Simulation summary

Q: What does HSE give for SiGeN2O (#4) (remark: doubtful: it includes the strain energy of another functional's geometry)?
A: The alloy formation enthalpy from the Cmc21 parent compounds Si2N2O and Ge2N2O is 2.472 meV per atom.

Experiment gives SrSi2 (I41/amd) a = 4.429, c = 13.842 Å (diffraction).
Q: What does r²SCAN give for tetragonal SrSi2?
A: The unit-cell parameter a is 4.452 Å and the lattice parameter c is 13.81 Å.

Experiment gives SnCu3 (Pmmn) a = 4.32, b = 5.49, c = 4.74 Å (diffraction, on the paper's own axes) and a density of 8.9 g/cm³ (orthorhombic Cu3Ti type).
Q: What does GGA-PBEsol give for Cu3Ti-type SnCu3?
A: The unit-cell parameter a is 4.264 Å, the lattice constant b is 5.444 Å, the lattice parameter c is 4.776 Å, the crystal density is 9.268 g/cc, the mean NN distance is 2.598 Å and the shortest nearest-neighbor distance is 2.566 Å.

Q: What does GGA-PBE give for the (11-20) surface of MgPtO2 (R-3m) (4.5 Å film)?
A: The computed energy gap is 0.00 eV.

Measurements on GeS0.5Se0.5 (alloy, Pnma) find a band gap of 1.38 eV (polarised absorption and photoreflectance).
Task: estimate the LDA result for ordered GeS0.5Se0.5 (#11).
Answer: computed energy gap 0.53 eV

Task: estimate the PBE+D4 result for the point defect Sb_{Se} (3-fold site) in a sheet of Bi2Se3 (bismuth selenide) (dopant: Sb, 16.7%) (remark: doubtful).
Answer: vacuum work function 5.13 eV

Task: estimate the GGA-PBEsol result for the AuLiAsCl (010) surface (#59) (11.9 Å thin film).
Answer: mean NN distance 2.456 Å, film thickness measured between the outermost atomic centers 10.01 Å and shortest nearest-neighbor distance 2.396 Å

Q: What does PBEsol+D3(BJ) give for ordered Sn0.5Ge0.5S1.5Se0.5 (#1)?
A: The computed energy gap is 1.86 eV.

Q: What does GGA-PBE give for the (100) surface of CaMnSi (P4/nmm) (3.9 Å film)?
A: The net magnetic moment μ is 1.11 μB/atom.

Q: What does r²SCAN give for YSc7In4N12 (yttrium scandium indium nitride) (#107)?
A: The crystal density is 5.887 g/cc, the mean NN distance is 2.251 Å, the unit-cell parameter a is 4.587 Å, the lattice parameter c is 27.65 Å, the average bond length from Sc to its 6 closest atoms is 2.284 Å and the average bond length from Y to its 6 closest atoms is 2.333 Å.

Task: estimate the r²SCAN result for the neutral point defect V_{N} (site 2 of 2) in HfTi2CN2 (#44) (cell size N_atoms = 30).
Answer: DOS within ~0.4 eV of E_F 0.333 states/eV per atom

When SnO2 (P42/mnm) is measured, the electron affinity is 4.8 eV.
Q: What does SCAN give for the rutile SnO2 (001) surface (#136) (6.4 Å thin film)?
A: The E_vac − E_CBM is 6.03 eV.

Task: estimate the AM05 result for the point defect C_{N} (site 3 of 3) in ordered Hf0.25Zr0.75N (#47) (site fraction 1/16).
Answer: DOS within ~0.4 eV of E_F 0.304 states/eV per atom

Task: estimate the GGA-PBE result for ordered Na0.75Li0.25AlO2 (#5).
Answer: enthalpy of formation -2.58 eV per atom

Task: estimate the r²SCAN+D3(BJ) result for ZrSeTe (#156).
Answer: DOS within ~0.4 eV of E_F 0.141 states/eV per atom

As measured, SnO (P4/nmm) has a volume of 18.13 Å³/atom (296 K, diffraction).
Q: What does PBEsol+D3 give for SnO (tin oxide) (#31) (remark: doubtful: it relaxed to a cell whose proportions differ from the given one's by over 8%)?
A: The mean atomic volume is 17.0 Å³/atom.